First-principles data

Ag2WO4 [#34] was studied in optB86b-vdW, where its atomic volume equals 13.6 Å³ per atom.

Within vdW-DF2, α-AgGaO2 [R-3m] is found to have an atomic volume of 13.3 Å³ per atom. In experiments on AgGaO2 (Pna21), the volume is 13.59 Å³/atom (293 K, diffraction).

Within vdW-DF2, KV4O10 [#63] is found to have an atomic volume of 14.2 Å³ per atom. In experiments on it, the volume is 13.26 Å³/atom (diffraction).

Within r²SCAN0, ZrI3 [#59] is found to have an atomic volume of 41.6 Å³ per atom. Experimentally, ZrI3 (P63/mcm) has a volume of 37.78 Å³/atom (diffraction).

Within PBE, B1 PbTe is found to have an atomic volume of 35.4 Å³ per atom. Experiment gives it a volume of 33.61 Å³/atom (298 K, diffraction).

Gd3Ga5O12 [#230] was studied in r²SCAN+rVV10, where its atomic volume equals 11.7 Å³ per atom. As measured, it has a volume of 11.87 Å³/atom (diffraction).

rock salt RbBr [#225] was studied in PET-OMATPES (a learned potential that was trained on r²SCAN), at its own relaxed structure and not DFT's, where its atomic volume equals 41.5 Å³ per atom. As measured, it has a volume of 40.65 Å³/atom (diffraction).

Zr2Ga [#140] was studied in r²SCAN+rVV10, where its atomic volume equals 20.2 Å³ per atom. Experiment gives Zr2Ga (I4/mcm) a volume of 20.39 Å³/atom (diffraction).

Within PBE, tetragonal SrMoO4 is found to have an atomic volume of 15.2 Å³ per atom. Experiment gives it a volume of 14.64 Å³/atom (298 K, diffraction).

Within HSE06, ferroelectric LiNbO3 [R3c] is found to have an atomic volume of 10.5 Å³ per atom. Experimentally, it has a volume of 10.62 Å³/atom (293 K, diffraction).

Within r²SCAN, at 300 K with vibrations, MgIn2S4 [#74] is found to have an atomic volume of 22.5 Å³ per atom. When MgIn2S4 (Fd-3m) is measured, the volume is 21.80 Å³/atom (diffraction).

Li2CdGeS4 [Pmn21] was studied in MS2, where its atomic volume equals 21.1 Å³ per atom. Measurements on Li2CdGeS4 (Pmn21) find a volume of 21.10 Å³/atom (296 K, diffraction).

rhombohedral Bi2Se3 [#166] was studied in optB86b-vdW, where its atomic volume equals 28.9 Å³ per atom. In experiments on Bi2Se3 (R-3m), the volume is 28.38 Å³/atom (diffraction).

Zr5Sn3 [P63/mcm] was studied in HSE06+D3, where its atomic volume equals 21.4 Å³ per atom.

β-Ge3N4 [P63/m] was studied in HSE06, where its atomic volume equals 12.3 Å³ per atom.

AuCu3-type YPt3 was studied in r²SCAN+rVV10, where its atomic volume equals 17.0 Å³ per atom. In the lab, it shows a volume of 16.84 Å³/atom (diffraction).

Within revPBE, Na3Sn2ClF6 [#167] is found to have an atomic volume of 20.2 Å³ per atom.

Within LDA, Heusler Ni2NbGa [#225] is found to have an atomic volume of 12.6 Å³ per atom.

Bi3(TeO6)(BO3) [#173] was studied in revPBE, where its atomic volume equals 15.2 Å³ per atom. Experiment gives Bi3(TeO6)(BO3) (P63) a volume of 13.97 Å³/atom (293 K, diffraction).

CsCl-type FeAl was studied in RPBE, where its atomic volume equals 12.4 Å³ per atom. When FeAl (Pm-3m) is measured, the volume is 12.32 Å³/atom (diffraction).

Within r²SCAN+rVV10, cubic perovskite CsSnCl3 is found to have an atomic volume of 33.6 Å³ per atom. As measured, CsSnCl3 (Pm-3m) has a volume of 33.35 Å³/atom (diffraction).

Within vdW-DF3-opt2, Y5Si3 [#193] is found to have an atomic volume of 24.2 Å³ per atom.

Within PBE+U, Sr3Cr2O8 [R-3m] is found to have an atomic volume of 14.3 Å³ per atom. When it is measured, the volume is 13.89 Å³/atom (diffraction).

cubic HgTe [#216] was studied in HSE06+D3, where its atomic volume equals 33.5 Å³ per atom. Measurements on HgTe (F-43m) find a volume of 33.85 Å³/atom (diffraction).

Within optB86b-vdW, YAg2 [#139] is found to have an atomic volume of 21.0 Å³ per atom.

Within RPBE, spinel-type K2Hg(CN)4 is found to have an atomic volume of 26.9 Å³ per atom. Experimentally, it has a volume of 23.61 Å³/atom (diffraction).

Within HSE06, σ-Ta2Al is found to have an atomic volume of 17.0 Å³ per atom.

Mg2Cu [#70] was studied in rev-vdW-DF2, where its atomic volume equals 17.9 Å³ per atom. When it is measured, the volume is 18.22 Å³/atom (diffraction).

Within r²SCAN, AgBiP2S6 [P-1] (remark: it relaxed far from the starting structure) is found to have an atomic volume of 23.1 Å³ per atom. In experiments on AgBiP2S6 (P-1), the volume is 21.67 Å³/atom (293 K, diffraction).

EuIr2Si2 [#139] was studied in HSE06, where its atomic volume equals 17.2 Å³ per atom. Measurements on it find a volume of 16.78 Å³/atom (diffraction).

Within r²SCAN+D4, In2BP3O12 [#176] is found to have an atomic volume of 12.5 Å³ per atom. When In2BP3O12 (P63/m) is measured, the volume is 12.42 Å³/atom (293 K, diffraction).

Within PBE+D3, NaBa2Cu3S5 [#12] is found to have an atomic volume of 20.6 Å³ per atom. As measured, it has a volume of 21.12 Å³/atom (150 K, diffraction).